With DFT (r2SCAN), we obtain for In6P3As2Sb (space group P1, No. 1) a volume of 28 Å³/atom. Calculations on SnWO5 (space group I4mm, No. 107) with DFT (PBE) yield a theoretical band gap of 2.0 eV. With r2SCAN+D3(BJ), we obtain for PbTiBr6 (space group P312, No. 149) a theoretical band gap of 1.7 eV. With rev-vdW-DF2, we obtain for TaGe2 (space group I4/mmm, No. 139) (ε_[100] = +2%, uniaxial) a lowest optical phonon at the zone centre (negative if imaginary) of 146.1 cm⁻¹. Calculations on BaPbSn2O6 (space group P4/nbm) with DFT (PBE) yield a mean electron mass of 0.51 m_e. With DFT (PBEsol), we obtain for InGaO3 (space group R3c, No. 161) ((0001) in-plane biaxial strain of +3%) a volume of 11 Å³/atom. Experimentally, unstrained InGaO3 (P63/mmc) has a volume of 11.42 Å³/atom (diffraction). With DFT (LDA), we obtain for cubic HfO2 (space group Fm-3m) (remark: without LO-TO splitting) a top optical phonon of 606 cm-1. In experiments on HfO2 (monoclinic, P21/c), the highest zone-centre phonon is 774 cm⁻¹ (highest Raman-active mode, Raman spectroscopy). Calculations on a two-dimensional structure of WS2 (biaxially strained in plane by -1.5%) with hybrid DFT (HSE06) yield a theoretical band gap of 2.6 eV. With SevenNet-0 (machine-learned potential), we obtain for Ru5Ni (space group P-6m2, No. 187) a shear modulus (Hill average) of 26.20 GPa, a Young's modulus (Hill average) of 76.23 GPa, an elastic constant C11 of 302.4 GPa, an elastic constant C12 of 265.8 GPa, an elastic constant C13 of 260.1 GPa and an elastic constant C33 of 359.9 GPa. With DFT (LDA), we obtain for zinc-blende GaN (P = 4.5 GPa) a mean electronic relative permittivity of 5.637. In experiments on GaN (zinc blende, F-43m) at ambient pressure, the electronic permittivity is 5.35 (single crystal, 300 K). Calculations on TeSe (space group P4/mmm, No. 123) (uniaxial [110] strain of -2.25%, laterally clamped) with DFT (PBEsol) yield a lowest optical phonon at the zone centre (negative if imaginary) of 87.23 cm⁻¹. Calculations on LuScTa2O8 (space group P2, No. 3) ((001) in-plane biaxial strain of +1.6%, no out-of-plane cell relaxation) with MACE-MPA-0 (machine-learned potential) yield an energy relative to the unstrained cell of 7.018 meV/atom and a mean in-plane stress, positive in tension of 5.529 GPa. With PBE+U, we obtain for Ni2InAlO5 (space group P63/mmc) an energy of formation of -1.8 eV/atom. With DFT (PBEsol), we obtain for ScIn3O6 (space group Cm) an energy of formation of -2.1 eV/atom. With rev-vdW-DF2, we obtain for Sb2S3 (space group R-3m) an elastic constant C33 of 45.24 GPa and an elastic constant C44 of 27.51 GPa. Calculations on TaVSe5 (space group I4mm, No. 107) (P = 3 GPa) with DFT (PBE) yield a theoretical band gap of 0.0 eV.